Computed values

compound & space group & system & functional & remark & result & measured \\
\hline
C18H14O2Se2 & P-1 & - & rVV10 & doubtful & hole conductivity effective mass (directional harmonic mean) 1.448 mₑ & - \\
corundum-type gallium sesquioxide & - & - & HSE06 & - & volume 9.7 A^3/atom & Ga2O3 (C2/m): volume 10.44 Å³/atom (273 K, diffraction) \\
Ca₂MnI₆ & P3̄1m & - & rev-vdW-DF2 & - & volume 37.7 A^3/atom & - \\
TaSiGe & P3₁12 & -0.8% uniaxial strain along [0001] & PBEsol & - & volume 15.0 A^3/atom & - \\